{"formula": "ZnCd3S4", "sg": "P-43m", "xc": "WC", "incompressibility [GPa]": 68}
{"formula": "W2MoVS8", "sg": "Pmm2", "xc": "GFN1-xTB (tight binding)", "incompressibility [GPa]": 53}
{"formula": "Ca4As2S", "sg": "P3m1", "xc": "SevenNet-0 (machine-learned potential)", "incompressibility [GPa]": 30}
{"formula": "HgZnS2", "sg": "P6_3mc", "xc": "Stillinger-Weber (force field)", "incompressibility [GPa]": 87}
{"formula": "Al4TeSe2S", "sg": "P3m1", "xc": "SevenNet-l3i5+D3(BJ) (machine-learned potential)", "incompressibility [GPa]": 32}
{"formula": "MgFeF4", "sg": "Cmmm", "xc": "PET-OMat-S (machine-learned potential)", "incompressibility [GPa]": 93}
{"formula": "TaVCo6", "sg": "P-6m2", "xc": "SevenNet-l3i5 (machine-learned potential)", "incompressibility [GPa]": 246}
{"formula": "zinc-blende SiGe", "xc": "RPBE", "incompressibility [GPa]": 70}
{"formula": "Ni2CN", "sg": "P4/mmm", "xc": "vdW-DF-C09", "incompressibility [GPa]": 292}
{"formula": "SbWAs3", "sg": "R-3c", "xc": "PET-MAD-S 1.6 (machine-learned potential)", "incompressibility [GPa]": 90}
{"formula": "MgCdZnSe3", "sg": "P3m1", "xc": "PET-OMAD-S+D3(BJ) (machine-learned potential)", "incompressibility [GPa]": 56}
{"formula": "CaMnO3", "sg": "R-3", "xc": "PET-OMat-S (machine-learned potential)", "incompressibility [GPa]": 127, "experiment": "CaMnO3 (orthorhombic perovskite, Pnma): bulk modulus = 154.4 GPa (powder, energy-dispersive XRD under pressure)"}
{"formula": "L12 ScPd3", "sg": "Pm-3m", "case": "on the lattice of LuPd3", "xc": "r2SCAN", "incompressibility [GPa]": 119}
{"formula": "YGa2AlN4", "sg": "P-42m", "xc": "PET-MAD-S 1.6 (machine-learned potential)", "incompressibility [GPa]": 166}
{"formula": "Ga2Al2GeO8", "sg": "C2/m", "xc": "MACE-MPA-0+D3(BJ) (machine-learned potential)", "incompressibility [GPa]": 167}
{"formula": "In2GaAlO6", "sg": "P-6m2", "xc": "PBE+D3(BJ)-ATM", "incompressibility [GPa]": 182}
{"formula": "TiWCo4", "sg": "F-43m", "xc": "EAM (force field)", "incompressibility [GPa]": 194}
{"formula": "Pt2SSeTe2", "sg": "Pm", "xc": "optB88-vdW", "incompressibility [GPa]": 55}
{"formula": "HgZnTe2", "sg": "R3m", "xc": "r2SCAN", "incompressibility [GPa]": 44}
{"formula": "Co", "sg": "I4/mmm", "xc": "r²SCAN+rVV10", "remark": "doubtful: it relaxed to a cell whose proportions differ from the given one's by over 8%", "incompressibility [GPa]": 214, "experiment": "Co (P63/mmc): bulk modulus = 190 GPa (single crystal, from ultrasonic elastic constants)"}
{"formula": "In2Ga5P2Sb5", "sg": "Cm", "xc": "PET-OMAD-S (machine-learned potential)", "incompressibility [GPa]": 51}
{"formula": "fluorite-type CoSi2", "xc": "PW91", "incompressibility [GPa]": 169, "experiment": "CoSi2 (Fm-3m): bulk modulus = 158 GPa (298 K, 660 A film on Si(100), from fitted C11 and C12, Brillouin scattering)"}
{"formula": "B1 InN", "xc": "optB88-vdW", "incompressibility [GPa]": 162, "experiment": "bulk modulus = 170 GPa (rocksalt)"}
{"formula": "SnCdS2", "sg": "P4/mmm", "xc": "PBE", "incompressibility [GPa]": 60}
{"formula": "AgAuSn8", "sg": "C222", "xc": "SevenNet-0 (machine-learned potential)", "remark": "doubtful: it relaxed to a cell whose proportions differ from the given one's by over 8%", "incompressibility [GPa]": 47}
{"formula": "TiSiO4", "sg": "Cmmm", "xc": "TPSS", "incompressibility [GPa]": 256}
{"formula": "Mg3Si2GeP6", "sg": "P31m", "xc": "MACE-MPA-0 (machine-learned potential)", "incompressibility [GPa]": 53}
{"formula": "InAlMgO4", "sg": "R3m", "xc": "SevenNet-l3i5 (machine-learned potential)", "incompressibility [GPa]": 151}
{"formula": "In4SbAs3", "sg": "P-43m", "xc": "LDA", "incompressibility [GPa]": 56}
{"formula": "Li2TaNbO6", "sg": "P4/m", "xc": "PET-OMat-S (machine-learned potential)", "incompressibility [GPa]": 145}
{"formula": "ScBiGa2O6", "sg": "R3", "xc": "SevenNet-0+D3(BJ) (machine-learned potential)", "incompressibility [GPa]": 143}
{"formula": "Fe3Si", "sg": "Pm-3m", "xc": "vdW-DF-C09", "incompressibility [GPa]": 233}